Calculated properties

1. Be3CdO4 in I-42m, on the lattice of Be3ZnO4: PBE elastic stiffness coefficient c33 281.7 GPa, elastic stiffness coefficient c44 97.05 GPa, Poisson's ratio (Voigt–Reuss–Hill average) 0.349, longitudinal sound speed in the polycrystalline material 8.222 km s⁻¹, polycrystalline transverse sound velocity 3.960 km s⁻¹, elastic Debye temperature θD 658.7 K
2. In2PN in P3m1, at 1 GPa: PBE computed Eg 0.00 eV
3. Al2PAs in #160, -1.5% uniaxial strain along [1-100]: LDA computed Eg 1.10 eV
4. BaSrHfZrO6 in Pmmm: PBEsol unit cell dimension a 4.142 Å, unit-cell parameter b 5.860 Å, unit-cell parameter c 5.862 Å, ρ 6.894 g/cm^3, avg. NN distance rNN 2.239 Å, shortest center-to-vertex distance in the O coordination polyhedron 2.066 Å
5. Cr5VC4 in P-3m1: PBE (remark: doubtful: it includes the strain energy of another functional's geometry) formation energy per atom -0.04 eV atom⁻¹
6. NbW3S2Se6 in #156: r2SCAN+rVV10 (remark: doubtful: it includes the strain energy of another functional's geometry) formation energy per atom -0.77 eV atom⁻¹
7. rhombohedral BaTiO3, -1% biaxial strain in the (0001) plane: GLLB-SC hole effective mass mh* harmonically averaged over directions 1.180 m₀
8. LaLuCO in R3m, +1.5% uniaxial strain along [0001]: PBEsol ΔE vs. the undeformed cell 1.480 meV/atom, uniaxial stress (tension positive) 2.238 GPa
9. Mn2PBr in P3m1, on the lattice of Mn2PI: PBEsol computed Eg 0.00 eV
10. rutile CoF2, +1.6% biaxial strain in the (001) plane, other dimensions held: r2SCAN+rVV10 largest atomic spin magnetic moment 2.627 Bohr magnetons, ΔE vs. the undeformed cell 4.363 meV/atom, avg. in-plane stress (+ = tension) 3.670 GPa; vs expt.: unstrained CoF2 (rutile, P42/mnm): ordered moment 2.57 μB (powder, for Co, neutron diffraction)
11. TaNbBi2 in Cm: PBEsol average distance from the Bi site to its 6 nearest neighbors 2.856 Å
12. Pb2HgSn2Te5 in #99, +1% biaxial strain in the (001) plane: PET-OMAD-S (machine-learned potential) ΔE vs. the undeformed cell 1.792 meV/atom, avg. in-plane stress (+ = tension) 0.958 GPa
13. Al2Pb in #225: PW91 (remark: doubtful) density of electronic states g(E) within roughly 0.2 eV on either side of the Fermi level 0.256 states/eV per atom
14. TiSSe in #156: PBE+D3(BJ) ρ 4.543 g/cm^3, avg. NN distance rNN 2.450 Å, unit cell dimension a 3.416 Å, unit-cell parameter c 5.745 Å, average distance from the Ti site to its 6 nearest neighbors 2.476 Å
15. CaZn2P2 in P-3m1: PBEsol+D3(BJ) computed Eg 0.69 eV
16. SnSiGe2O8 in #10: LDA electron effective mass 0.28 m₀